Crystal & Symmetry & Case & experiment & Functional & Remark & Result \\
\hline
Ti5Mo2C3N4 & Imm2 & - & - & PET-OMAD-S (machine-learned potential) & - & shear modulus (VRH average) 155.6 GPa; modulus of elasticity (Hill average) 393.5 GPa \\
Lu$_{2}$GeSiO$_{7}$ & Pm & - & - & DFT (r2SCAN) & - & theoretical E$_{g}$^dir 4.632 eV \\
macedonite (TiPbO$_{3}$) & - & - & volume 12.62 Å³/atom (298 K, diffraction) & DFT (PBEsol) & - & volume per atom 12.6 Å^3/atom \\
Cd$_{2}$MgS$_{2}$Se & P3m1 & (11-20) biaxial strain, ε = -2.4% & - & DFT (PBEsol) & - & total energy per atom referenced to zero strain 7.780 meV per atom; mean in-plane stress σ$_{∥}$ (positive = tensile) -1.936 GPa \\
SnMg$_{2}$Cd & F-43m & - & - & PET-OMat-S (machine-learned potential) & - & volume per atom 23.8 Å^3/atom \\
MoWO$_{4}$ & Cmmm & +1.5% uniaxial deformation along [010] & - & DFT (PBE) & - & longest W–X distance (X = first-shell neighbor) 2.053 angstrom; mean transverse normal strain -0.208 % \\
Cd$_{2}$SSe & P4/mmm & - & - & DFT (PBE) & - & formation energy -0.48 eV atom⁻¹ \\
Al2TaNbO8 & Immm & - & - & MACE-MPA-0 (machine-learned potential) & - & K$_{0}$ 199 GPa \\
Cu2AlGaS4 & I-4 & -3% biaxial strain in the (001) plane & - & PBE+D3 & - & effective mass of electrons 0.18 mₑ \\
Al$_{2}$NP & R3m & - & - & PBE+D3 & - & frequency of the lowest Γ-point optical mode (negative values denote imaginary frequencies) 154.7 cm^-1 \\
WSSe & - & sheet, in-plane ε$_{xx}$ = ε$_{yy}$ = -1.5% & - & CHGNet 0.3.0 (machine-learned potential) & - & frequency of the lowest Γ-point optical mode (negative values denote imaginary frequencies) 155.8 cm^-1 \\
Sc$_{2}$Y$_{3}$BN$_{6}$ & P2/m & - & - & DFT (r2SCAN) & - & average distance from the B site to its 4 nearest neighbors 2.035 angstrom \\
Ga$_{4}$Se$_{3}$Te$_{3}$ & P2/m & at the lattice parameters of Al$_{4}$Se$_{3}$Te$_{3}$ & - & PBE+rVV10L & - & density of states within about 0.2 eV of the Fermi energy 0.366 states/eV per atom \\
AlInZn$_{2}$O$_{5}$ & P6$_{3}$/mmc & - & - & DFT (r2SCAN) & - & low-frequency dielectric constant 9.5 \\
La$_{3}$Ge$_{2}$N$_{3}$O$_{4}$ & I-4m2 & - & - & DFT (PBEsol) & - & volume per atom 12.5 Å^3/atom \\
GaInSe$_{2}$ & R3m & - & - & DFT (LDA) & doubtful: the gap is so narrow that the bands may be inverted & effective mass of electrons 0.06 mₑ \\
Pb$_{2}$Si$_{6}$CGe$_{7}$ & P3m1 & at p = 1 GPa & - & DFT (r2SCAN) & - & volume per atom 21.7 Å^3/atom \\
AuKC$_{2}$N$_{2}$ & R-3 & - & a = 7.303, c = 26.357 Å, density 3.452 g/cm³ (298 K) & DFT (PBE) & - & lattice parameter a 7.561 angstrom; lattice parameter c 26.31 angstrom; density ρ 3.306 g/cm3; mean NN distance 1.596 angstrom \\
Ta3VSe10 & Pm & at 5 GPa & - & DFT (PBEsol) & - & volume per atom 24.0 Å^3/atom \\
Pb$_{2}$GeSe$_{3}$ & P-3m1 & P-3m1 configuration, 17% heteroatomic pairs & - & MS2 & doubtful: it includes the strain energy of another functional's geometry & formation energy -0.38 eV atom⁻¹ \\
ZnPdMg$_{2}$ & P4/mmm & -1% uniaxial deformation along [110] & - & DFT (r2SCAN) & - & density of states within about 0.2 eV of the Fermi energy 0.285 states/eV per atom \\
BiNbLi$_{2}$O$_{6}$ & R3 & (0001) biaxial strain, ε = -1% & - & DFT (PBEsol) & - & total energy per atom referenced to zero strain 1.676 meV per atom; mean in-plane stress σ$_{∥}$ (positive = tensile) -1.604 GPa \\
AlRuCe$_{2}$O$_{6}$ & I4/m & - & - & DFT (PBE) & - & formation energy -2.61 eV atom⁻¹ \\
HgCd$_{2}$S$_{3}$ & I-4m2 & (001) biaxial strain, ε = -1% & - & DFT (PBEsol) & without LO-TO splitting & top zone-centre optical mode 287 cm^-1 \\
ZnCdSe$_{2}$ & P-4m2 & - & - & DFT (LDA) & - & total energy with respect to the R3m structure -12.14 meV per atom \\
TiZrS$_{4}$ & P-3m1 & (0001) biaxial strain, ε = +1.2% & - & PBE+D3(BJ) & - & volume per atom 20.3 Å^3/atom \\
2H-PbI$_{2}$ & P-3m1 & (0001) biaxial strain, ε = +3% & - & rev-vdW-DF2 & - & frequency of the lowest Γ-point optical mode (negative values denote imaginary frequencies) 54.73 cm^-1 \\
CsCl-type LiAg & Pm-3m & - & volume 15.90 Å³/atom (diffraction) & SevenNet-l3i5 (machine-learned potential) & - & volume per atom 16.2 Å^3/atom \\
Mo$_{2}$Se$_{3}$Te & - & sheet & - & rSCAN & doubtful & E$_{vac}$ − E$_{CBM}$ 4.28 eV \\
GeSc$_{2}$Te$_{4}$ & - & sheet & - & DFT (PBE) & - & mean NN distance 2.858 angstrom; z$_{max}$ − z$_{min}$ of the atomic positions 11.05 angstrom; lattice parameter a 4.102 angstrom; average distance from the Sc site to its 6 nearest neighbors 2.942 angstrom \\
SnVS$_{4}$ & P-3m1 & - & - & vdW-DF & - & frequency of the lowest Γ-point optical mode (negative values denote imaginary frequencies) -170.7 cm^-1 \\
AgTa$_{2}$ & I4/mcm & at the lattice parameters of Ta$_{2}$Ni & - & DFT (PBE) & - & mean NN distance 2.560 angstrom; average distance from the Ag site to its 10 nearest neighbors 2.622 angstrom \\